RbCsTeF6 (P3, no. 143), biaxially strained by +0.5% in the (0001) plane by DD-RSH-CAM → calculated E_gap 9.09 eV
In2O3 (C2/m) by DFT-PBEsol → calculated E_gap 0.89 eV [lab value: In2O3 (Ia-3): optical gap 3.75 eV (direct, undoped)]
zirconium(IV) sulfide (ZrS2) (P21/c, no. 14) by GFN1-xTB (tight binding) → calculated E_gap 0.76 eV [lab value: ZrS2 (1T octahedral layered, P-3m1): band gap 1.68 eV]
Ni2In-type magnesium stannide by DFT-PBEsol → calculated E_gap 0.00 eV [lab value: Mg2Sn (Fm-3m): band gap 0.33 eV (0 K, indirect)]
titanium molybdenum silicide Ti2MoSi (Ama2, no. 40) by hybrid DFT (HSE06) → calculated E_gap 0.00 eV
HfZr5Rh4Cu2 intermetallic (I4mm, no. 107), +4.5% biaxial (110) strain at constant perpendicular cell length by r²SCAN-L → calculated E_gap 0.00 eV
Zn2Hg2STe3 (Pm, no. 6), at p = 2 GPa by DFT (r2SCAN) → calculated E_gap 0.00 eV
CoPt8 intermetallic (I4/mmm, no. 139), biaxially strained by +1.5% in the (001) plane by hybrid DFT (HSE06) → calculated E_gap 0.00 eV
lithium triniobate (LiNb3O8) (Cm, no. 8) by optB88-vdW → calculated E_gap 2.29 eV [lab value: LiNb3O8 (P21/c): band gap 3.89 eV (powder, optical absorption edge)]
scandium indium sulfide ScInS2 (R-3m, no. 166), biaxially strained by -1% in the (0001) plane by TASK → calculated E_gap 1.01 eV
TiTaCu intermetallic (P4/nmm, no. 129), at p = 6 GPa by r²SCAN+SOC → calculated E_gap 0.00 eV
InGa2P2Sb (Cm) by optB86b-vdW → calculated E_gap 0.31 eV
SrSbO2Cl (Cmcm, no. 63) by PBEsol0 → calculated E_gap 4.83 eV
silver lanthanum oxide AgLaO2 (P63/mmc, no. 194) by r²SCANh → calculated E_gap 2.47 eV
TaFeAuAl intermetallic (F-43m, no. 216) by DFT-PBEsol (remark: not the ground state) → calculated E_gap 0.00 eV
Pb2Sn2SeTe3 (R3m), -1% biaxial strain in the (0001) plane by DFT (r2SCAN) → calculated E_gap 0.58 eV
WTaS3Se (P3m1, no. 156) by HSE06+D3(BJ) → calculated E_gap 0.00 eV
barium nickel phosphide BaNi2P2 (I4/mmm, no. 139), at p = 3 GPa by DFT (r2SCAN) → calculated E_gap 0.00 eV [lab value: BaNi2P2 (122 type, I4/mmm) at ambient pressure: band gap 0 eV (a metal, no gap)]
calcium tin selenide Ca3SnSe4 (P4/mmm, no. 123), at p = 0.5 GPa by HISS → calculated E_gap 0.76 eV
rock-salt zinc(II) oxide (Fm-3m, no. 225), sheared by +3.6% between the [110] and [001] axes by DFT-PBEsol → calculated E_gap 0.86 eV [lab value: ZnO (phase not stated): band gap 3.4 eV (intrinsic, undoped)]
RhAg5 intermetallic (P4/mmm, no. 123) by HSEsol → calculated E_gap 0.00 eV
Al3InP2Sb2 (R3m, no. 160), biaxially strained by +0.5% in the (0001) plane by r²SCAN+D4+SOC → calculated E_gap 0.72 eV
Ca2RhCuGa (Imm2), at 1 GPa by HISS → calculated E_gap 0.00 eV
RhCu4 (I4/mmm) by hybrid DFT (HSE06) → calculated E_gap 0.00 eV
ScTiAl4 intermetallic (F-43m, no. 216), in the ScHfAl4 lattice by hybrid DFT (HSE06) → calculated E_gap 0.00 eV
strontium calcium zinc chloride SrCaZn2Cl8 (I-4, no. 82) by DD-PBE0 → calculated E_gap 7.36 eV
SrLaYF8 (C2) by DFT (r2SCAN) (remark: doubtful: two programs disagree under PBEsol) → calculated E_gap 7.42 eV
gallium aluminum arsenide Ga5AlAs6 (P31m, no. 157) by hybrid DFT (HSE06) → calculated E_gap 1.46 eV
Ba2CrTaSO5 (I4mm) by DFT (r2SCAN) (remark: not the ground state) → calculated E_gap 1.66 eV
potassium gold chloride KAuCl2 (R-3m, no. 166) by DFT (LDA) → calculated E_gap 3.43 eV
double perovskite AlLiK2H6 by DFT (r2SCAN) → calculated E_gap 3.08 eV
alpha-titanium, [1-100] axis strained uniaxially by -0.8% by PBEsol+DMFT → calculated E_gap 0.00 eV [lab value: unstrained Ti (P63/mmc): band gap 0 eV (a metal, no gap)]